First-principles data

Experiment gives Pt3In (Pm-3m) a volume of 15.86 Å³/atom (diffraction). With r²SCAN, we obtain for L12 Pt3In in Pm-3m a cell volume per atom of 16.2 A^3/atom. Calculations on B3 BeS with revPBE yield a cell volume per atom of 14.8 A^3/atom. Calculations on NaInO2 in R-3m (-0.5% uniaxial strain along [0001]) with LDA yield a cell volume per atom of 11.9 A^3/atom. In the lab, InCuTe2 (I-42d) shows a volume of 29.33 Å³/atom (diffraction). Calculations on chalcopyrite InCuTe2 with LDA yield a cell volume per atom of 28.6 A^3/atom. When Sn (Fd-3m) at ambient pressure is measured, the volume is 34.19 Å³/atom (diffraction). With GGA-PBE, we obtain for α-Sn in Fd-3m (at 1 GPa) a cell volume per atom of 35.9 A^3/atom. With GGA-PBEsol, we obtain for B1 MgSe a cell volume per atom of 20.2 A^3/atom. Experiment gives GaLiGe (P63mc) a volume of 17.07 Å³/atom (diffraction). With r²SCAN, we obtain for GaLiGe in P6_3mc a cell volume per atom of 17.1 A^3/atom. In experiments on unstrained Ca3BN3 (P4/mmm), the volume is 14.78 Å³/atom (diffraction). With PBE+rVV10L, we obtain for Ca3BN3 in P4/mmm (-2.4% biaxial strain in the (001) plane) a cell volume per atom of 14.2 A^3/atom. Experimentally, unstrained SiC (R3m) has a volume of 10.33 Å³/atom (diffraction). With rev-vdW-DF2, we obtain for SiC in P-6m2 (-1% biaxial strain in the (0001) plane) a cell volume per atom of 13.5 A^3/atom. Calculations on GaAlP2 in P-4m2 with GGA-PBEsol yield a cell volume per atom of 20.3 A^3/atom. In experiments on WC (P-6m2), the volume is 10.38 Å³/atom (diffraction). With r²SCAN, we obtain for hexagonal WC in P-6m2 a cell volume per atom of 10.4 A^3/atom. With PW91, we obtain for BeTe in F-43m (-1% uniaxial strain along [111]) a cell volume per atom of 22.6 A^3/atom.